Simulation summary

orthorhombic Sb2Se3 [Pnma], sheet, 1 layer; LDA; valence band maximum below the vacuum level: 5.23 eV; vs observed: Sb2Se3 (orthorhombic, Pbnm setting, Pnma): ionisation energy 5.13 eV ((100) face, XPS valence band edge and secondary electron cut-off)
zincblende GaP, (110) surface, 5.8 Å film; HSE06@PBE; valence band maximum below the vacuum level: 5.85 eV; vs observed: ionisation energy 6.01 eV ((110) face)
Si3H, 2D form, with F for the outermost H; r2SCAN; valence band maximum below the vacuum level: 6.77 eV
HfMoO5 [Pmn21, No. 31], (100) surface, 5.7 Å film; PBEsol; valence band maximum below the vacuum level: 6.87 eV
SrMgSeTe [R3m, No. 160], (11-20) surface, 8.7 Å film; HSE06; valence band maximum below the vacuum level: 5.10 eV
GeSi2N4 [P21/m, No. 11], (010) surface, 7.4 Å film; PBE+D3; valence band maximum below the vacuum level: 5.84 eV
Ga2CS [R3m, No. 160], (11-20) surface, 7.0 Å film; PW91; valence band maximum below the vacuum level: 5.25 eV
ilmenite-type LiTaO3 [R-3, No. 148], (0001) surface, 4.8 Å film; PBEsol; valence band maximum below the vacuum level: 6.63 eV
YTaO4 [P21, No. 4], (001) surface, 10.8 Å film; r2SCAN; valence band maximum below the vacuum level: 3.67 eV
CsNiCl3-type CsCdBr3, (10-10) surface, 6.6 Å film; r2SCAN; valence band maximum below the vacuum level: 6.05 eV
Ca3CdO4 [P4/mmm, No. 123], (110) surface, 7.1 Å film; PBE; valence band maximum below the vacuum level: 3.78 eV
CdI2-type MgBr2 [P-3m1], sheet, 4 layers; PBEsol+D3(BJ); valence band maximum below the vacuum level: 7.02 eV
zinc-blende HgSe [F-43m], (110) surface, 15.5 Å film; PBE+D3(BJ); valence band maximum below the vacuum level: 5.25 eV; vs observed: HgSe (F-43m): ionisation energy 5.8 eV (photoelectric threshold)
HfSnTeSSe2, sheet; LAK (remark: doubtful); valence band maximum below the vacuum level: 5.54 eV
GeSi5 [I-4m2, No. 119], (100) surface, 7.8 Å film, hydrogen-capped; LDA; valence band maximum below the vacuum level: 4.75 eV
Hg2SeTe [P3m1, No. 156], (11-20) surface, 8.9 Å film; PBEsol; valence band maximum below the vacuum level: 5.22 eV
2H-SiC [P63mc, No. 186], (10-10) surface, 10.7 Å film, hydrogen-capped; r2SCAN; valence band maximum below the vacuum level: 5.12 eV
AgAlCl4 [C2/m], sheet, 2 layers; HSE06@PBE; valence band maximum below the vacuum level: 7.66 eV
CdI2-type HfSe2, 2D form, 4 layers; LDA; valence band maximum below the vacuum level: 5.53 eV
BAlN2 [P3m1, No. 156], (11-20) surface, 5.7 Å film; HSE06; valence band maximum below the vacuum level: 5.84 eV
InGaP2 [P3m1, No. 156], (11-20) surface, 6.0 Å film; PBEsol; valence band maximum below the vacuum level: 5.55 eV
HgCd2ZnO4 [P3m1, No. 156], (11-20) surface, 5.2 Å film; PBEsol; valence band maximum below the vacuum level: 5.70 eV
Al2AsSb [R3m, No. 160], (11-20) surface, 6.3 Å film; PBEsol; valence band maximum below the vacuum level: 5.11 eV
WSSe [R3m, No. 160], 2D form, 1 layer; HSE06 (remark: doubtful); valence band maximum below the vacuum level: 6.18 eV
monoclinic LiYO2, (010) surface, 6.1 Å film; HSE06@PBE; valence band maximum below the vacuum level: 5.79 eV
t-HfO2, (100) surface, 3.6 Å film; vdW-DF-cx; valence band maximum below the vacuum level: 6.02 eV
3R-MoS2, 2D form, 2 layers; HSE06@PBE (remark: doubtful); valence band maximum below the vacuum level: 5.67 eV; vs observed: MoS2 (2H monolayer, P63/mmc): ionisation energy 6.02 eV (monolayer, UPS)
Sb2S3 [Pnma], sheet, 1 layer; PBE; valence band maximum below the vacuum level: 5.56 eV
Sn2SSe [R-3m], (11-20) surface, 8.3 Å film; optB86b-vdW; valence band maximum below the vacuum level: 4.68 eV
1T-PtTe2, (10-10) surface, 3.5 Å film; PBE+D3(BJ)-ATM; valence band maximum below the vacuum level: 4.69 eV
molybdomenite (PbSeO3), (001) surface, 19.2 Å film; HSE06@PBE (remark: doubtful: the cells may differ in a second way, such as a distortion that only some of them made, so their differences needn't come from the stated change); valence band maximum below the vacuum level: 6.62 eV
Pt4O4SeS3 [P3m1, No. 156], 2D form, 1 layer; LDA (remark: doubtful); valence band maximum below the vacuum level: 5.58 eV